Computed values

r²SCAN run on ZnCP2 in R-3m finished: formation energy = 0.5 eV/atom
SevenNet-l3i5 (machine-learned potential) run on Pb5SnS4Se2 in P-3m1, -1.2% biaxial strain in the (11-20) plane finished: volume = 27 Å³/atom
rev-vdW-DF2 run on BaSrBiBr in R-3m finished: shear modulus (Hill average) = 10.40 GPa, Young's modulus (Hill average) = 27.39 GPa, elastic constant C11 = 38.50 GPa, elastic constant C12 = 21.63 GPa, elastic constant C13 = 18.83 GPa, elastic constant C33 = 31.51 GPa
HSEsol run on W2RuN in P-6m2 finished: volume = 12 Å³/atom
PBEsol run on strontium zinc oxide in R-3m finished: lowest optical phonon at the zone centre (negative if imaginary) = 117.6 cm⁻¹, mean electronic relative permittivity = 3.445, long-wavelength refractive index (mean over directions) = 1.856, birefringence (extraordinary less ordinary index) = 0.159
PET-OMAD-S+D3(BJ) (machine-learned potential) run on mercury telluride in F-43m (remark: without LO-TO splitting) finished: highest zone-center phonon frequency = 120 cm-1; vs measured: HgTe (zinc blende, F-43m): highest zone-centre phonon 116 cm⁻¹ (film, 1.5 K, resonant Raman scattering)
LDA run on CaMgScWO6 in Cm finished: volume = 11 Å³/atom
r2SCAN+rVV10 run on ZrN in P-62m, -1.2% biaxial strain in the (0001) plane finished: density of states within about 0.2 eV of the Fermi level = 0.627 states/eV per atom
HSE06 run on Ti3AsN in P6_3/mmc finished: calculated band gap = 0.0 eV
r²SCAN run on ordered ScSb0.5As0.5 in R-3m (remark: without LO-TO splitting) finished: highest zone-center phonon frequency = 261 cm-1
WC run on Ba3Hf2O7 in I4/mmm finished: calculated smallest direct gap = 3.609 eV
r²SCAN run on BeO in P42/mnm, +1.2% biaxial strain in the (100) plane finished: lowest optical phonon at the zone centre (negative if imaginary) = 192.5 cm⁻¹, mean lattice thermal conductivity at 300 K = 171.0 W/(m K), lattice thermal conductivity across the c axis at 300 K = 134.0 W/(m K), lattice thermal conductivity along the c axis at 300 K = 245.2 W/(m K), mean lattice thermal conductivity at 300 K with a single isotope of each element = 172.5 W/(m K); vs measured: unstrained BeO (P63mc): thermal conductivity 250 W/(m K) (substrate), thermal conductivity 210 W/(m K) (300 K); unstrained BeO (bromellite, P63mc): thermal conductivity 370 W/(m K) (in the basal plane)